ZnCd<sub>2</sub>SSe<sub>2</sub> (space group P3m1) by DD-r2SCANH => calculated width of the largest electronic gap close to E<sub>F</sub> 2.067 eV, calculated HOMO-LUMO gap 2.067 eV
Pb<sub>7</sub>S<sub>3</sub>Se<sub>3</sub>Te (space group Cm) by r²SCAN => calculated width of the largest electronic gap close to E<sub>F</sub> 0.656 eV, calculated HOMO-LUMO gap 0.656 eV
high-pressure δ-V<sub>2</sub>O<sub>5</sub>, substitutional nickel impurity at the vanadium site, 1 in every 8 substituted by HSE => calculated width of the largest electronic gap close to E<sub>F</sub> 2.000 eV, calculated HOMO-LUMO gap 2.000 eV, total magnetization of the cell 1 Bohr magnetons, maximum site-projected spin moment 0.866 Bohr magnetons [observed: undoped V2O5 (Pmmn): band gap = 2.23 eV]
Al<sub>6</sub>Sr<sub>4</sub>O<sub>12</sub>S (space group I-43m), substitutional tin impurity at the aluminum site, 1 in every 12 substituted by evGW0@r2SCAN => calculated width of the largest electronic gap close to E<sub>F</sub> 3.170 eV, calculated HOMO-LUMO gap 1.945 eV
AlBrI<sub>2</sub> (space group Cm), neutral aluminum interstitial, 36 atoms/cell by DD-r2SCANH (remark: doubtful) => calculated width of the largest electronic gap close to E<sub>F</sub> 1.998 eV
SrCO<sub>3</sub> (space group Imm2) by HSE => calculated width of the largest electronic gap close to E<sub>F</sub> 6.303 eV, calculated HOMO-LUMO gap 6.303 eV
ZnAuCsTe<sub>2</sub> (space group Cmme) by r2SCAN+D4 => calculated width of the largest electronic gap close to E<sub>F</sub> 1.699 eV, calculated HOMO-LUMO gap 1.699 eV
Ge2ZrTiO6 (space group R3m) by OFR2 => calculated width of the largest electronic gap close to E<sub>F</sub> 2.471 eV, calculated HOMO-LUMO gap 2.471 eV
SnPSe<sub>3</sub> (space group Pc), substitutional germanium impurity at the phosphorus site (site 1 of 2), 1 in every 8 substituted by GGA-PBEsol => calculated width of the largest electronic gap close to E<sub>F</sub> 1.111 eV, calculated HOMO-LUMO gap 0.000 eV [observed: undoped SnPSe3 (Pc): band gap = 2.0 eV (77 K)]
CsAgPbF6 (space group P312) by GGA-PBEsol => calculated width of the largest electronic gap close to E<sub>F</sub> 2.718 eV, calculated HOMO-LUMO gap 1.081 eV
AgC<sub>2</sub>N<sub>3</sub> (space group Pnma), substitutional magnesium impurity at the silver site, 1 in every 8 substituted by optB88-vdW => calculated width of the largest electronic gap close to E<sub>F</sub> 2.011 eV, calculated HOMO-LUMO gap 0.000 eV
ordered GeS<sub>0.375</sub>Se<sub>0.5</sub>Te<sub>0.125</sub> (space group Pm), neutral sulfur vacancy (site 2 of 3), 32 atoms/cell by DD-PBE0+SOC => calculated width of the largest electronic gap close to E<sub>F</sub> 0.854 eV, calculated HOMO-LUMO gap 0.854 eV
CdThNAs (space group R-3m), neutral arsenic vacancy, 32 atoms/cell by DSH (remark: doubtful) => calculated width of the largest electronic gap close to E<sub>F</sub> 0.433 eV, total magnetization of the cell 0.500 Bohr magnetons, maximum site-projected spin moment 0.044 Bohr magnetons
Ga<sub>4</sub>In<sub>3</sub>P<sub>7</sub> (space group R3m) by HSE => calculated width of the largest electronic gap close to E<sub>F</sub> 1.659 eV, calculated HOMO-LUMO gap 1.659 eV
AlIn<sub>2</sub>N<sub>3</sub> (space group Cm), substitutional silicon impurity at the aluminum site (site 1 of 2), with 16.7% silicon by WC => calculated width of the largest electronic gap close to E<sub>F</sub> 0.562 eV, calculated HOMO-LUMO gap 0.000 eV
PdNa<sub>2</sub>S<sub>2</sub> (space group Cmc2<sub>1</sub>), substitutional cadmium impurity at the sodium site (7-fold site), 1 in every 12 substituted by r²SCAN => calculated width of the largest electronic gap close to E<sub>F</sub> 1.065 eV, calculated HOMO-LUMO gap 0.000 eV